Simulation summary

formula & symmetry & case & functional & remark & result & lab value \\
\hline
rhombohedral sodium bismuth sulfide & R-3m & - & GGA-PBEsol & - & volume per atom 23.5 A^3/atom & - \\
tetragonal CuBS$_{2}$ & I-42d & -0.5% axial strain in the [110] direction & GGA-PBEsol & - & min. optical phonon freq. at Γ (imag. as negative) 103.5 cm^-1; average electronic part of the relative permittivity 8.679; n$_{∞}$ (orientational average) 2.946 & - \\
Pb2Sn2Se2TeS & Cm & +0.8% uniaxial strain along [010] & PET-OMAD-S (machine-learned potential) & - & strain energy per atom 0.237 meV/atom; applied uniaxial stress (σ > 0 for tension) 0.327 GPa & - \\
cubic Mg$_{4}$SrRb & F-43m & at the lattice parameters of BaSrMg$_{4}$ & GGA-PBEsol & doubtful & density of states within about 0.2 eV of the Fermi energy 0.802 states/eV per atom & - \\
cubic GaCuRhTi & F-43m & (111)-plane biaxial strain: -1.2% & PET-OMat-S (machine-learned potential) & - & strain energy per atom 3.334 meV/atom; average of the two in-plane principal stresses (tension taken as positive) -3.203 GPa & - \\
orthorhombic Pd$_{3}$Cs$_{2}$Se$_{4}$ & Fmmm & - & r²SCAN & - & heat of formation -0.87 eV/atom & - \\
tetragonal Ge$_{5}$C$_{3}$ & I-42m & - & rSCAN & - & calculated smallest valence-to-conduction band gap at the same k-point 0.507 eV & - \\
monoclinic NbNaOCl$_{4}$ & C2 & - & rVV10 & - & volume per atom 22.9 A^3/atom & - \\
trigonal barium disilicide & P-3m1 & - & HSE12 & - & volume per atom 25.4 A^3/atom & volume 25.20 Å³/atom (diffraction) \\
cubic barium hexafluorotitanate & Fm-3m & - & HSE & without LO-TO splitting & highest-frequency Γ mode without LO–TO splitting 637 cm^-1 & - \\
HfNb2N & P4/nmm & - & GGA-PBEsol & - & min. optical phonon freq. at Γ (imag. as negative) 71.15 cm^-1 & - \\
orthorhombic Ga$_{5}$PAs$_{2}$Sb$_{2}$ & Imm2 & - & M06 & - & calculated bandgap 1.31 eV & - \\
Mg2SeTe & R-3m & - & WC & - & reciprocal of the direction-averaged inverse hole effective mass 0.299 m_e; isotropic shear modulus μ (Hill approximation) 36.04 GPa; polycrystalline Young's modulus (Hill) 88.18 GPa; elastic constant C$_{11}$ 99.57 GPa; elastic constant C$_{12}$ 28.62 GPa & - \\
monoclinic NbSrF$_{7}$ & P2$_{1}$/m & - & GGA-PBEsol & - & static relative permittivity 10.1 & - \\
delafossite CoPdO$_{2}$ & R-3m & (10-10)-plane biaxial strain: +1.6%, cell clamped out of plane & PBEsol+DMFT & - & highest long-lived on-site d-electron moment in the paramagnetic (PM) phase 0.105 Bohr magnetons; largest instantaneous d-electron local moment 1.045 Bohr magnetons; mass enhancement m*/m 1.286 & - \\
rhombohedral CaSrNBr & R-3m & - & HSE & - & volume per atom 22.4 A^3/atom & - \\
rhombohedral AuLi$_{3}$Se$_{2}$ & R-3c & - & MACE-MPA-0 (machine-learned potential) & - & volume per atom 20.4 A^3/atom & - \\
beta-lithium aluminide & - & (110)-plane biaxial strain: +1.5% & DFT-LDA & - & calculated bandgap 0.00 eV & unstrained LiAl (NaTl type, Fd-3m): band gap 0 eV (metallic, no gap) \\
tetragonal Al$_{3}$Cu$_{4}$Ti & I4/mmm & - & PET-OMat-S (machine-learned potential) & - & heat of formation -0.24 eV/atom & - \\
tetragonal PdLa$_{2}$Mg$_{2}$ & I4/mmm & (001)-plane biaxial strain: +3% & r²SCAN & - & ε$_{zz}$ (z normal to the (001) plane) -3.474 % & - \\
triclinic Ge$_{4}$S$_{5}$O$_{3}$ & P1 & - & DFT-LDA & - & calculated bandgap 2.01 eV & - \\
Mg3HfTi2Ir3Al3 & Imm2 & - & GGA-PBEsol & doubtful & conduction-band effective mass 0.84 m_e & - \\
Y3PdAg2 & P4/mmm & - & r²SCAN & - & heat of formation -0.53 eV/atom & - \\
monoclinic AuAg$_{2}$Rb$_{3}$Cl$_{6}$ & C2/m & - & GGA-PBEsol & - & conduction-band effective mass 0.64 m_e & - \\
trigonal Cu$_{3}$Mg$_{3}$S$_{4}$Te$_{2}$ & P3m1 & at a pressure of 1 GPa & rev-vdW-DF2 & - & density of states within about 0.4 eV of the Fermi energy 0.579 states/eV per atom & - \\
monoclinic InNaAs$_{2}$O$_{7}$ & C2 & - & DD-RSH-CAM & - & calculated smallest valence-to-conduction band gap at the same k-point 6.958 eV & - \\
Mg2Si2PSbAs2 & C2 & -1.5% biaxial strain in the (001) plane & GGA-PBEsol & - & calculated smallest valence-to-conduction band gap at the same k-point 0.765 eV & - \\
tetragonal RhY$_{2}$Mg & P4/mmm & - & optB88-vdW & - & heat of formation -0.51 eV/atom & - \\
SrMg2P2O8 & R-3 & - & r2SCAN+D4 & - & min. optical phonon freq. at Γ (imag. as negative) 92.08 cm^-1; average electronic part of the relative permittivity 2.750; n$_{∞}$ (orientational average) 1.658; optical birefringence (extraordinary minus ordinary) -0.002 & - \\
tetragonal SnInMg$_{2}$Sr & I4mm & - & PET-OMAD-S (machine-learned potential) & without LO-TO splitting & highest-frequency Γ mode without LO–TO splitting 231 cm^-1 & - \\
trigonal HfZnN$_{2}$ & P3m1 & - & r²SCAN & - & calculated bandgap 2.70 eV & - \\
face-centered cubic palladium & - & (111)-plane biaxial strain: +0.75% & GGA-PBEsol & - & electrical resistivity at 300 K 8.2 uOhm cm & unstrained Pd (Fm-3m): resistivity 10.5 μΩ cm (electrical conductivity) \\